Q: What does DFT (PBEsol) give for S3 Te4 Zn7 (Imm2, No. 44) (shear strain of +3% between the [001] and [100] directions) (remark: without LO-TO splitting)?
A: The ω_max(Γ) is 322 1/cm.

Q: What does DFT (PBEsol) give for As2 Ca2 S1 Sr2 (I4/mmm, No. 139) (remark: without LO-TO splitting)?
A: The ω_max(Γ) is 452 1/cm.

Q: What does DFT (r2SCAN) give for Mg2Sc2Cu intermetallic (I4/mmm, No. 139) (-1% axial strain in the [100] direction) (remark: without LO-TO splitting)?
A: The ω_max(Γ) is 265 1/cm.

Task: estimate the DFT (PBEsol) result for Ge3Si (R3m) (remark: without LO-TO splitting).
Answer: ω_max(Γ) 391 1/cm

Q: What does WC give for CsAlSi (P-6m2) (remark: without LO-TO splitting)?
A: The ω_max(Γ) is 429 1/cm.

Q: What does DFT (r2SCAN) give for BaCuSn3 (I4mm) (-0.5% biaxial strain in the (100) plane) (remark: without LO-TO splitting)?
A: The ω_max(Γ) is 169 1/cm.

Q: What does r2SCAN+D3(BJ) give for Au1 F6 O2 (P-1, No. 2) (pressure: 1 GPa) (remark: without LO-TO splitting)?
A: The ω_max(Γ) is 1819 1/cm.

Q: What does DFT (PBEsol) give for potassium strontium thallium chloride (KSrTlCl6) (P312, No. 149) (remark: without LO-TO splitting)?
A: The ω_max(Γ) is 236 1/cm.

Q: What does PET-OMat-S (machine-learned potential) give for Zr2AuAl2 intermetallic (P4/mbm, No. 127) (remark: without LO-TO splitting)?
A: The ω_max(Γ) is 386 1/cm.

Q: What does hybrid DFT (HSE06) give for Sc2HfAg intermetallic (P4/mmm, No. 123) (remark: without LO-TO splitting)?
A: The ω_max(Γ) is 170 1/cm.

Task: estimate the MACE-MPA-0 (machine-learned potential) result for As2 Ge1 In2 Sn1 (P1, No. 1) (remark: without LO-TO splitting).
Answer: ω_max(Γ) 182 1/cm

Q: What does hybrid DFT (HSE06) give for VIr2Rh intermetallic (P4/mmm, No. 123) (remark: without LO-TO splitting)?
A: The ω_max(Γ) is 241 1/cm.

Task: estimate the PET-OMAD-S (machine-learned potential) result for In3 P2 Sb1 (Cm, No. 8) (remark: without LO-TO splitting).
Answer: ω_max(Γ) 311 1/cm
In the lab, In3 P2 Sb1 (alloy, F-43m) shows a highest zone-centre phonon of 295 cm⁻¹ (film, room-temperature Raman scattering).

Task: estimate the r2SCAN+D3(BJ) result for lithium magnesium iodide (Li2MgI4) (Cmmm, No. 65) (at the lattice parameters of Li2CdI4) (remark: without LO-TO splitting).
Answer: ω_max(Γ) 293 1/cm

Q: What does MACE-MPA-0 (machine-learned potential) give for Ag2 Ge1 Te4 Zn1 (I-4, No. 82) (remark: without LO-TO splitting)?
A: The ω_max(Γ) is 182 1/cm.

Q: What does DFT (PBEsol) give for scandium zinc tin oxide (Sc2ZnSnO6) (R3, No. 146) (-1% axial strain in the [0001] direction) (remark: without LO-TO splitting)?
A: The ω_max(Γ) is 634 1/cm.